With HSE06+D3, we obtain for trigonal SnPt2SSe5 (space group P3m1) (-1.2% (0001) biaxial strain) a theoretical E_g (direct) of 1.528 eV, an E_strain of 3.643 meV per atom and a ⟨σ_∥⟩ (tension positive) of -2.116 GPa.

Calculations on monoclinic C6H6N2OSe2 (space group P2_1) with rVV10 yield a theoretical E_g (direct) of 1.098 eV.

Calculations on C5H5NO3S (space group P21/c) (at 6 GPa) with DFT-LDA yield a theoretical E_g (direct) of 2.756 eV.

Calculations on triclinic C16H4Br4N4 (space group P-1) with r2SCAN+D3(BJ) yield a theoretical E_g (direct) of 1.644 eV.

Calculations on InGa4PSb4 (space group I-4) with GW (G₀W₀@HSE06) yield a theoretical E_g (direct) of 1.111 eV.

Calculations on chalcopyrite magnesium silicon arsenide (space group I-42d) (-4.5% (100) biaxial strain) with DFT-LDA yield a theoretical E_g (direct) of 0.925 eV. In the lab, unstrained MgSiAs2 (I-42d) shows a band gap of 1.83 eV.

With DFT-LDA, we obtain for AsF4 (space group P1) a theoretical E_g (direct) of 4.854 eV.

Calculations on rhombohedral MgZnO2 (space group R3m) with evGW@r2SCAN yield a theoretical E_g (direct) of 4.357 eV. In experiments on MgZnO2 (alloy, P63mc), the band gap is 4.5 eV (film).

With SCAN0, we obtain for C10H8N6 (space group P21/c) (+1.12% shear strain between [100] and [010]) a theoretical E_g (direct) of 5.227 eV.

Calculations on triclinic C14H12N2S4 (space group P-1) (under an applied pressure of 2 GPa) with M06 yield a theoretical E_g (direct) of 2.298 eV.

Calculations on orthorhombic Ga2Te5 (digallium pentatelluride) (space group Cmc2_1) (uniaxial strain ε = +0.8% along [100]) with r2SCANh yield a theoretical E_g (direct) of 1.414 eV. When Ga2Te5 (I4/m) is measured, the smallest direct gap is 1.36 eV (film, optical absorption corrected for scattering).

Calculations on tetragonal GeSn2Zn3O6 (space group P4mm) (under an applied pressure of 2 GPa) with DD-r2SCANH yield a theoretical E_g (direct) of 3.009 eV.

With M11, we obtain for ScGe2SbTe5 (space group P3m1) (+2% biaxial strain in the (0001) plane, other dimensions held) a theoretical E_g (direct) of 3.970 eV.

Calculations on orthorhombic RbIn3I4 (space group Cmmm) with evGW@r2SCAN yield a theoretical E_g (direct) of 3.220 eV.

Calculations on C24H15NF6O8S8 (space group P-1) with DFT-LDA yield a theoretical E_g (direct) of 0.293 eV.

With HSE06 hybrid DFT, we obtain for trigonal BaB2O3F2 (space group P31m) a theoretical E_g (direct) of 9.334 eV.